DFT results

ordered Cs0.5Rb0.5AgTe [No. 164] / r²SCAN+D3(BJ) / hole eff. mass (directional harmonic avg.): 0.188 m₀
tantalum pentoxide [No. 59], biaxially strained by +0.8% in the (100) plane / r2SCAN / average lattice thermal conductivity at 300 K: 13.21 W/mK / average lattice thermal conductivity of the isotopically pure crystal at 300 K: 13.22 W/mK [lab value: Ta2O5 (phase not stated): thermal conductivity = 0.2 W/(m K) (thin film coating, photothermal displacement)]
CrFeCoSn [No. 216] / OFR2 (remark: doubtful: it includes the strain energy of another functional's geometry) / enthalpy of formation: 0.26 eV atom⁻¹
Sc2NS [R3m] / AM05 / electronic DOS in a window of about ±0.2 eV centered on the Fermi energy: 0.440 states/eV per atom / ⟨vF⟩: 3.538 10⁵ m/s
TlPN2 [Fd-3m] / PBEsol / Voigt–Reuss–Hill shear modulus: 101.4 GPa / Hill Young's modulus EH: 257.5 GPa / elastic constant C11: 265.6 GPa / elastic constant C12: 146.0 GPa / elastic constant C44: 144.5 GPa
Ca3W2N6 [No. 139], biaxially strained by -1.2% in the (001) plane / r2SCAN / average volume per atom: 13.3 Å³ per atom
BiSbSe3 [No. 160], under an applied pressure of 3 GPa / rVV10 / theoretical band-gap energy: 0.00 eV
Hf2AgCu [No. 99] / HSE06 / enthalpy of formation: -0.11 eV atom⁻¹
TiPtZn [No. 99] / PBEsol / room-temperature resistivity: 33.0 μΩ cm
Na2LiMoF6 [No. 225] / LDA (remark: without LO-TO splitting) / top zone-centre optical mode: 619 cm⁻¹
Ba2SeH2 [No. 139] / r²SCAN+D3(BJ) / static dielectric constant ε0: 12.3
Mg4Rh3Cu [No. 166] / PBEsol / room-temperature resistivity: 7.5 μΩ cm
CaCdAsH [No. 186], uniaxial strain ∥ [11-20]: +1% / r2SCAN (remark: without LO-TO splitting) / top zone-centre optical mode: 1358 cm⁻¹
ScCu4ZnAl2 [No. 123], cell parameters taken from TiCu4ZnAl2 / r²SCAN+SOC / electronic DOS in a window of about ±0.2 eV centered on the Fermi energy: 0.342 states/eV per atom
Pd2NiSn [No. 225] / RPA@r²SCAN / enthalpy of formation: -0.41 eV atom⁻¹
PbP2O6 [C2/m] / LDA+U / hole eff. mass (directional harmonic avg.): 1.756 m₀
Mo2RuNi [No. 139] / LDA / electronic DOS in a window of about ±0.2 eV centered on the Fermi energy: 0.548 states/eV per atom / ⟨vF⟩: 6.172 10⁵ m/s
W7Ge [Pm-3], on the lattice of V7Ge / PBEsol / theoretical band-gap energy: 0.00 eV
CaSn2Se3 [No. 164] / r2SCAN / min. optical phonon freq. at Γ (imag. as negative): 26.60 cm⁻¹
Ti3WNi2 [No. 123] / MACE-MPA-0 (machine-learned potential) / Voigt–Reuss–Hill shear modulus: 46.75 GPa / Hill Young's modulus EH: 127.4 GPa / elastic constant C11: 211.8 GPa / elastic constant C12: 142.8 GPa / elastic constant C13: 114.5 GPa / elastic constant C33: 219.9 GPa
GaB2As3 [No. 44] / PBEsol / min. optical phonon freq. at Γ (imag. as negative): 97.76 cm⁻¹ / average lattice thermal conductivity at 300 K: 66.07 W/mK / average lattice thermal conductivity of the isotopically pure crystal at 300 K: 68.49 W/mK
LaYGa2 [No. 123] / HISS / electronic DOS in a window of about ±0.2 eV centered on the Fermi energy: 0.376 states/eV per atom / ⟨vF⟩: 6.057 10⁵ m/s / Voigt–Reuss–Hill shear modulus: 37.86 GPa / Hill Young's modulus EH: 94.65 GPa / elastic constant C11: 89.10 GPa / elastic constant C12: 51.82 GPa
A15 Ti3Pt / MEAM (force field) / average volume per atom: 16.5 Å³ per atom [lab value: volume = 15.91 Å³/atom (diffraction)]
WMnCoGa [No. 139] / r2SCAN / enthalpy of formation: 0.08 eV atom⁻¹